DFT results

N12 run on LaIrGa3 (space group I4mm) (remark: without LO-TO splitting) finished: highest phonon wavenumber at q = 0 (without LO–TO splitting) = 239 cm⁻¹
LDA run on Li3N (space group Pm-3m) (remark: without LO-TO splitting) finished: highest phonon wavenumber at q = 0 (without LO–TO splitting) = 710 cm⁻¹
PET-OMat-S (machine-learned potential) run on LaLu2In3 (space group P4/mmm) (remark: without LO-TO splitting) finished: highest phonon wavenumber at q = 0 (without LO–TO splitting) = 119 cm⁻¹
PBEsol run on KIrSe2 (space group R3m) (remark: without LO-TO splitting) finished: highest phonon wavenumber at q = 0 (without LO–TO splitting) = 220 cm⁻¹
PET-MAD-S 1.6 (machine-learned potential) run on Zn2STe (space group R3m) (remark: without LO-TO splitting) finished: highest phonon wavenumber at q = 0 (without LO–TO splitting) = 324 cm⁻¹
PBEsol run on Ta3WAs4 (space group C2) (remark: without LO-TO splitting) finished: highest phonon wavenumber at q = 0 (without LO–TO splitting) = 284 cm⁻¹
r²SCAN+D3(BJ) run on Ga6Se5S (space group P3m1), external pressure of 3 GPa (remark: without LO-TO splitting) finished: highest phonon wavenumber at q = 0 (without LO–TO splitting) = 343 cm⁻¹
SG4 run on K6O2S (space group P-31m) (remark: without LO-TO splitting) finished: highest phonon wavenumber at q = 0 (without LO–TO splitting) = 286 cm⁻¹
r²SCAN run on antiperovskite Sr3SnO, -2.4% biaxial strain parallel to (001) (remark: without LO-TO splitting) finished: highest phonon wavenumber at q = 0 (without LO–TO splitting) = 291 cm⁻¹
r²SCAN run on ZrFe5 (space group F-43m), external pressure of 5 GPa (remark: without LO-TO splitting) finished: highest phonon wavenumber at q = 0 (without LO–TO splitting) = 417 cm⁻¹
r²SCAN+D3(BJ) run on V2S (space group P4/nmm) (remark: without LO-TO splitting) finished: highest phonon wavenumber at q = 0 (without LO–TO splitting) = 398 cm⁻¹
r²SCAN run on CoSnF6 (space group R-3) (remark: without LO-TO splitting) finished: highest phonon wavenumber at q = 0 (without LO–TO splitting) = 601 cm⁻¹
r²SCAN+D3(BJ) run on PtNb2S4Se2 (space group C2/m) (remark: without LO-TO splitting) finished: highest phonon wavenumber at q = 0 (without LO–TO splitting) = 382 cm⁻¹
PBEsol run on CuIr3 (space group Cmmm) (remark: without LO-TO splitting) finished: highest phonon wavenumber at q = 0 (without LO–TO splitting) = 220 cm⁻¹
PBEsol run on SnHg2Se2Te (space group Imm2) (remark: without LO-TO splitting) finished: highest phonon wavenumber at q = 0 (without LO–TO splitting) = 172 cm⁻¹
r²SCAN run on EuCuCoP2 (space group I-4m2) (remark: without LO-TO splitting) finished: highest phonon wavenumber at q = 0 (without LO–TO splitting) = 326 cm⁻¹
PBEsol run on post-perovskite MgGeO3, +0.5% biaxial strain parallel to (100) (remark: without LO-TO splitting) finished: highest phonon wavenumber at q = 0 (without LO–TO splitting) = 713 cm⁻¹ [expt.: unstrained MgGeO3 (R-3): highest zone-centre phonon = 722 cm⁻¹ (powder, Raman and infrared spectroscopy)]
r²SCAN+D3(BJ) run on YSF (space group Pnma), -2% biaxial strain parallel to (001) (remark: without LO-TO splitting) finished: highest phonon wavenumber at q = 0 (without LO–TO splitting) = 480 cm⁻¹
PET-OMAD-S (machine-learned potential) run on Zn8Se5Te3 (space group P3m1) (remark: without LO-TO splitting) finished: highest phonon wavenumber at q = 0 (without LO–TO splitting) = 231 cm⁻¹
PBEsol run on MnSi4 (space group Im-3m), on the lattice of MnGe4 (remark: without LO-TO splitting) finished: highest phonon wavenumber at q = 0 (without LO–TO splitting) = 355 cm⁻¹
r²SCAN run on Sc5C3N (space group P63mc), +1.5% shear strain between [0001] and [1-100] (remark: without LO-TO splitting) finished: highest phonon wavenumber at q = 0 (without LO–TO splitting) = 701 cm⁻¹
PET-OMat-S (machine-learned potential) run on Pt5Li (space group P4/mmm) (remark: without LO-TO splitting) finished: highest phonon wavenumber at q = 0 (without LO–TO splitting) = 398 cm⁻¹
r²SCAN run on MgCO3 (space group P321), +1% uniaxial strain parallel to [0001] (remark: without LO-TO splitting) finished: highest phonon wavenumber at q = 0 (without LO–TO splitting) = 1466 cm⁻¹ [expt.: unstrained MgCO3 (R-3c): highest zone-centre phonon = 1446 cm⁻¹ (single crystal, Raman)]
HSE06 run on PtPdPb (space group C2/m) (remark: without LO-TO splitting) finished: highest phonon wavenumber at q = 0 (without LO–TO splitting) = 148 cm⁻¹